Computed values

[SCAN] tetragonal ordered In0.25Ga0.25Al0.5Sb (P-4m2): volume = 30.4 Å³ per atom
[HSE06+D3(BJ)] triclinic AgAuN4Te2 (P-1): volume = 25.7 Å³ per atom
[r²SCAN] orthorhombic ordered AlAs0.25P0.75 (Amm2): volume = 21.1 Å³ per atom
[HSE] Ca3N2 (P-3m1), +2.4% biaxial strain in the (10-10) plane: volume = 17.6 Å³ per atom
[MACE-MPA-0 (machine-learned potential)] monoclinic zinc tantalate (C2): volume = 12.9 Å³ per atom; vs experiment: ZnTa2O6 (Pbcn): volume 11.32 Å³/atom (diffraction)
[GGA-PBEsol] SrCuH3 (Cmc21), at 5 GPa: volume = 10.8 Å³ per atom
[GGA-PBEsol] tetragonal Ru2IrNi2Al5 (P4mm): volume = 12.7 Å³ per atom
[GGA-PBEsol] Ba2SrSO6 (Fm-3m): volume = 13.4 Å³ per atom
[rVV10] Cu2SnCl6 (R3), -1.5% biaxial strain in the (0001) plane: volume = 23.1 Å³ per atom
[GGA-PBEsol] rhombohedral Ta2Co3Cu (R-3m): volume = 12.4 Å³ per atom
[rVV10] monoclinic NaTaOCl4 (C2), -0.8% biaxial strain in the (100) plane: volume = 22.3 Å³ per atom
[Stillinger-Weber (force field)] rhombohedral ordered HgSe0.8Te0.2 (R3m): volume = 29.2 Å³ per atom
[r²SCAN] ScCu4In (F-43m): volume = 14.4 Å³ per atom
[HSEsol] rhombohedral MgCu4S3Te2 (R3m): volume = 20.5 Å³ per atom
[HSE] trigonal Ca2RuZn6 (P-3m1): volume = 18.7 Å³ per atom
[GGA-PBEsol] orthorhombic Ca3SeSiC2 (Cmmm): volume = 24.6 Å³ per atom
[LDA] D019 Ni3Sn: volume = 12.1 Å³ per atom; vs experiment: volume 12.89 Å³/atom (diffraction)
[GGA-PBEsol] orthorhombic Ga5AlN6 (Pmm2): volume = 11.2 Å³ per atom
[MEAM (force field)] L12 CrNi3, +1% uniaxial strain along [001]: volume = 11.1 Å³ per atom
[GGA-PBEsol] cubic MgRhPdGa (F-43m): volume = 14.2 Å³ per atom
[r²SCAN] cubic Nd3PbN (Pm-3m): volume = 26.0 Å³ per atom
[HISS] orthorhombic ordered Sn2.5Ge0.5C2 (Imm2): volume = 17.5 Å³ per atom
[LDA] tetragonal YRu2Ga2B (P4/mmm): volume = 15.0 Å³ per atom
[Stillinger-Weber (force field)] rhombohedral ordered CdS0.4Se0.6 (R3m): volume = 26.5 Å³ per atom